Simulation summary

PBE run on (001)-oriented Ag2 Ni3 Sn2 surface (C2/m), film 14.9 angstroms in thickness finished: density of states N(E) averaged over approximately EF ± 0.2 eV = 0.658 states/eV per atom
HSE06 run on Ge1 Ru2 Si1 (P2_1) (remark: doubtful: the step to a band edge, which was taken from another method's bands, may not hold here) finished: calculated energy gap = 0.63 eV [experiment: RuSi0.5Ge0.5 (alloy, P213): band gap 0.2 eV (electrical transport)]
MACE-MPA-0 (machine-learned potential) run on Pt1 Ti2 Zn1 (P4mm) finished: c44 = 88.25 GPa, Poisson's ratio νH in the Hill approximation = 0.331
PBE run on O4 Si1 Sn1 (P2), N_O center (site 2 of 6), 8.33% N doping finished: mean dopant–nearest-neighbour distance = 1.803 Å, relative change in mean atomic volume = 0.559 %